Calculated properties

DFT-LDA run on CoCu2In2 [P3m1], at 16 GPa finished: net magnetic moment = 0.00 μB per atom
r2SCAN meta-GGA run on orthorhombic HfRhPt [Imm2, no. 44] finished: density = 15.95 g/cm³, mean distance to the nearest neighbour = 2.759 Å, lattice constant a = 3.032 Å, lattice constant b = 3.633 Å, lattice constant c = 9.008 Å, mean distance from the Hf site to its 12 nearest neighbours = 2.863 Å
r2SCAN meta-GGA run on hexagonal RhSb [P63/mmc, no. 194] finished: density of states within about 0.2 eV of the Fermi level = 0.450 states/eV per atom, mean Fermi velocity = 7.681 10⁵ m/s
AM05 run on rhombohedral MgCd4Se5 [R3m, no. 160] finished: volume = 28.7 Å³ per atom
r2SCAN+D3(BJ)-ATM+SOC run on trigonal YSc3In2N6 [P3m1, no. 156], +1.5% isotropic strain within the (10-10) plane finished: energy relative to the unstrained cell = 7.099 meV/atom, mean in-plane stress, positive in tension = 6.034 GPa
r2SCAN meta-GGA run on Na3AlP2 [Ibam] finished: volume = 22.3 Å³ per atom [expt.: volume = 22.63 Å³/atom (diffraction)]
PET-OMat-S (machine-learned potential) run on ZnWO4 [I41/a] finished: volume = 11.7 Å³ per atom [expt.: ZnWO4 (P2/c): volume = 11.07 Å³/atom (293 K, diffraction)]
GGA-PBEsol run on ZrCu4Ga [F-43m] finished: formation energy = -0.16 eV per atom
PET-OMat-S (machine-learned potential) run on tetragonal Ti2Co [I4/mcm, no. 140] finished: lowest optical phonon at the zone centre (negative if imaginary) = 106.1 cm⁻¹
r2SCAN+D3(BJ) run on orthorhombic InNbO4 [Pnc2, no. 30], -1.2% isotropic strain within the (001) plane finished: energy relative to the unstrained cell = 3.276 meV/atom, mean in-plane stress, positive in tension = -3.622 GPa
HSE06 hybrid DFT run on monoclinic Ca2SnGeSe4 [P2/m, no. 10] finished: lowest optical phonon at the zone centre (negative if imaginary) = -52.63 cm⁻¹
rVV10 run on Bi4Sb2S3 [P-3m1], +0.75% biaxial strain in the (0001) plane finished: energy relative to the unstrained cell = 0.909 meV/atom, mean in-plane stress, positive in tension = 0.640 GPa
HSE06 hybrid DFT run on hexagonal Sc2CAs [P63/mmc, no. 194] finished: formation energy = -0.99 eV per atom
PBEsol0 run on rhombohedral Ba2LaSbO6 [R-3, no. 148] finished: calculated smallest direct gap = 6.535 eV
GGA-PBEsol run on tetragonal TaNbCu3In3 [P4mm, no. 99] finished: lowest optical phonon at the zone centre (negative if imaginary) = 51.85 cm⁻¹
GGA-PBEsol run on orthorhombic KVBrCl5 [Imm2, no. 44] finished: volume = 28.0 Å³ per atom
r2SCAN meta-GGA run on orthorhombic K2PtAs2 [Cmcm, no. 63] finished: calculated smallest direct gap = 0.488 eV
DFT-LDA run on rhombohedral MgAsO3 [R-3, no. 148] (remark: doubtful: it includes the strain energy of another functional's geometry) finished: formation energy = -2.07 eV per atom
rSCAN run on Li2Be2PAs [P-6m2] finished: formation energy = -0.60 eV per atom
GGA-PBEsol run on cubic Pd2AgZn [Fm-3m, no. 225], at p = 8 GPa finished: density of states within about 0.2 eV of the Fermi level = 0.179 states/eV per atom, mean Fermi velocity = 9.884 10⁵ m/s
GGA-PBEsol run on trigonal Rh3PtGa2 [P-3m1, no. 164], lattice parameters set to Rh3NiGa2 values (remark: without LO-TO splitting) finished: highest zone-center phonon frequency = 276 cm⁻¹
r2SCAN meta-GGA run on orthorhombic SrLaAuSTe2 [Cmcm, no. 63], -0.8% isotropic strain within the (001) plane finished: longest distance from Au to its first shell of neighbours = 2.763 Å, strain normal to the (001) plane = 0.519 %
r2SCAN+rVV10 run on trigonal GeIn4STe6 [P-3m1, no. 164] finished: volume = 29.4 Å³ per atom
vdW-DF run on tetragonal CaSc2Cu3 [P4/mmm, no. 123] finished: volume = 19.4 Å³ per atom